At the DFT-r2SCAN level, KNaZnS2 (space group C2/c) shows a volume of 24.5 Å³ per atom.
According to RS-DDH+SOC, InGaS2 (space group R3m) (on the lattice of InGaSe2) has a computed smallest direct gap of 1.700 eV.
According to PET-OMAD-S (machine-learned potential), Al4As3Sb (space group Pmm2) (+1% (001) biaxial strain, out-of-plane dimension fixed) has an energy relative to the unstrained cell of 2.071 meV/atom and a mean in-plane stress, positive in tension of 1.338 GPa.
According to MS0, ZrNbAl4 (space group F-43m) (+1% (001) biaxial strain, out-of-plane dimension fixed) has a computed band gap of 0.00 eV.
According to PBEsol+D3(BJ), In3As2N (space group Cmc21) (remark: doubtful: it includes the strain energy of another functional's geometry) has an energy of mixing from InN and InAs in the P63mc structure of 46.73 meV/atom.
According to PET-OMat-S (machine-learned potential), Ta2VC3 (space group P4/mmm) has a shear modulus (Hill average) of 186.5 GPa, a Young's modulus (Hill average) of 465.2 GPa, an elastic constant C11 of 549.9 GPa, an elastic constant C12 of 227.9 GPa, an elastic constant C13 of 147.8 GPa and an elastic constant C33 of 613.1 GPa.
According to PBEsol+SOC, CsCl-type LuZn has a volume of 20.1 Å³ per atom. When it is measured, the volume is 21.27 Å³/atom (diffraction).
According to DFT-HSE06, Ir2CoNiCu2Al6 (space group I4mm) has a bulk modulus of 179 GPa.
At the WC level, TiW2Pt2Al3 (space group P4mm) shows a density of states within about 0.2 eV of the Fermi level of 0.483 states/eV per atom.
According to r²SCANh, RbCd3ZnPAs2 (space group Pmm2) (fixed RbMg3ZnPAs2 cell) has a computed smallest direct gap of 1.033 eV.
At the DFT-r2SCAN level, Ag2HSeI (space group P21/m) shows a hole mass (harmonic mean over directions) of 0.489 m_e.
At the DFT-r2SCAN level, Ni2GaAl (space group P63/mmc) shows a density of 7.018 g/cm³, a mean distance to the nearest neighbour of 2.407 Å, a lattice constant a of 3.965 Å, a lattice constant c of 7.439 Å and a shortest distance from Ni to another atom of 2.377 Å.
At the DFT-r2SCAN level, CaCu2In (space group Fm-3m) shows a volume of 18.4 Å³ per atom.
At the r²SCAN+SOC level, Sc4BiSb3 (space group Cmmm) shows a formation energy of -1.06 eV per atom.
According to AM05, HfAgCu (space group I4mm) has a density of states within about 0.2 eV of the Fermi level of 0.557 states/eV per atom and a mean Fermi velocity of 2.713 10⁵ m/s.
At the PET-OMat-S (machine-learned potential) level, ZrZnSn2 (space group P4/mmm) shows a shear modulus (Hill average) of 13.78 GPa, a Young's modulus (Hill average) of 39.00 GPa, an elastic constant C11 of 81.52 GPa, an elastic constant C12 of 78.15 GPa, an elastic constant C13 of 64.06 GPa and an elastic constant C33 of 114.3 GPa.
At the HSE06+D3 level, HfRuI6 (space group P-31m) (biaxially strained by +1.5% in the (0001) plane) shows a strain normal to the (0001) plane of -0.209 %.
According to DFT-PBEsol, VPbO2 (space group R-3m) (+1% uniaxial strain along [1-100]) has a mean transverse strain of -0.695 %.
At the DFT-r2SCAN level, Na2AlGaS4 (space group I-4) shows a hole mass (harmonic mean over directions) of 0.755 m_e.
According to DFT-r2SCAN, Mn3GaN (space group Pm-3m) has a density of 6.502 g/cm³, a mean distance to the nearest neighbour of 2.160 Å, a lattice constant a of 3.989 Å and a mean distance from the Ga site to its 12 nearest neighbours of 2.821 Å. Experimentally, Mn3GaN (Pm-3m) has a = 3.903 Å (perovskite type, powder, 293 K).
At the DFT-PBEsol level, BaAl2PtSi (space group I4mm) (fixed BaMg2PtSi cell) shows a resistivity from phonons at 300 K (in the basal plane) of 28.01 μΩ cm, a resistivity from phonons at 300 K (along c) of 45.58 μΩ cm, an electron-phonon coupling constant λ of 0.579 and an electrons' mean free path at 300 K of 5.313 nm.
At the DFT-r2SCAN level, dititanium carbide (space group P42/mnm) shows a resistivity times mean free path, ρλ (along c) of 8.823 10⁻¹⁶ Ω m².
At the DFT-HSE06 level, cubic zirconium(IV) oxide (space group Fm-3m) shows a computed band gap of 5.02 eV. In the lab, it shows a band gap of 5.8 eV (cubic fluorite, indirect).
At the PBEsol+D3(BJ) level, HgTe (space group P42/mnm) shows a volume of 35.2 Å³ per atom. Measurements on HgTe (F-43m) find a volume of 33.85 Å³/atom (diffraction).
According to DFT-HSE06, Pb2PtS6 (space group C2/m) (remark: doubtful: the gap is so narrow that the bands may be crossed or inverted) has a computed smallest direct gap of 0.454 eV.
According to r²SCAN+rVV10+SOC, Pt2Zn5Au (space group I4/mmm) (remark: doubtful: it includes the strain energy of another functional's geometry) has an energy of mixing from PtAu3 and PtZn3 in the P4/mmm structure of -146.2 meV/atom.
At the DFT-r2SCAN level, Lu3Zr (space group Pm-3m) (remark: doubtful) shows an electron-phonon coupling constant λ of 0.920 and an electrons' mean free path at 300 K of 1.489 nm.
According to BEEF-vdW, LaAuTe2 (space group Pnnm) has a formation energy of -1.00 eV per atom.
At the LAK level, Sr2PdH4 (space group I4/mmm) shows a formation energy of -0.66 eV per atom.
At the PET-MAD-S 1.6 (machine-learned potential) level, Ba3HfSn2O9 (space group P-3m1) shows a lowest optical phonon at the zone centre (negative if imaginary) of 101.0 cm⁻¹, a mean lattice thermal conductivity at 300 K of 8.284 W/(m K), a lattice thermal conductivity across the c axis at 300 K of 8.278 W/(m K), a lattice thermal conductivity along the c axis at 300 K of 8.297 W/(m K) and a mean lattice thermal conductivity at 300 K with a single isotope of each element of 8.346 W/(m K).
At the MS-B86bl level, NaAg2AlF6 (space group R-3) shows a volume of 13.4 Å³ per atom.
According to PET-OMAD-S (machine-learned potential), Cd5Se4Te (space group C2/m) has a formation energy of -0.42 eV per atom.